rhombohedral Y2N [R-3m], (10-11) face, 8.9 Å film
functional: DFT-PBEsol
N(E) within ~0.2 eV of EF: 1.084 states/eV per atom

La5AgZn4, (110) thin film, about 8 Å thick
functional: DFT (r2SCAN)
N(E) within ~0.2 eV of EF: 0.863 states/eV per atom

tetragonal VNi2Zn [P4/mmm], (110) face, 5.4 Å film
functional: DFT (r2SCAN)
N(E) within ~0.2 eV of EF: 0.789 states/eV per atom

tetragonal YMn2Ge2 [I4/mmm]
functional: hybrid DFT (HSE06)
N(E) within ~0.2 eV of EF: 0.389 states/eV per atom
DOS spin polarization near EF: -38.22 %
largest local spin magnetic moment μ_spin: 3.710 μ_B
experiment: ordered moment = 2.23 μB (for Mn, 2 K, neutron powder diffraction)

Mg2PtAg3O6, (010) thin film, about 14 Å thick ({11-20} on the underlying hexagonal axes), with Ca for the outermost Mg
functional: DFT-PBEsol
N(E) within ~0.2 eV of EF: 0.568 states/eV per atom

LaCrAs2 [R-3m], (11-20) surface, 8.0 Å film
functional: DFT (r2SCAN)
N(E) within ~0.2 eV of EF: 0.302 states/eV per atom
DOS spin polarization near EF: 59.81 %
largest local spin magnetic moment μ_spin: 3.388 μ_B

Mo8Cr [I4/mmm], (100) surface, 9.3 Å film
functional: HSEsol
N(E) within ~0.2 eV of EF: 0.642 states/eV per atom

Ta3WMo2 [P4/mmm], (110) surface, 6.8 Å film
functional: r2SCAN+rVV10
N(E) within ~0.2 eV of EF: 0.986 states/eV per atom

orthorhombic Ca2PdCuAl4 [Amm2], (010) face, 4.2 Å film
functional: DFT (r2SCAN)
remark: doubtful
N(E) within ~0.2 eV of EF: 0.548 states/eV per atom

tetragonal YSc4 [I4/mmm], (110) face, 4.7 Å film
functional: HISS
N(E) within ~0.2 eV of EF: 1.101 states/eV per atom

AgCu4 [P4/mmm], (110) surface, 7.6 Å film
functional: r2SCAN+SOC
N(E) within ~0.2 eV of EF: 0.322 states/eV per atom

Heusler ZrCu2In, (110) face, 4.5 Å film
functional: r2SCAN+SOC
N(E) within ~0.2 eV of EF: 0.696 states/eV per atom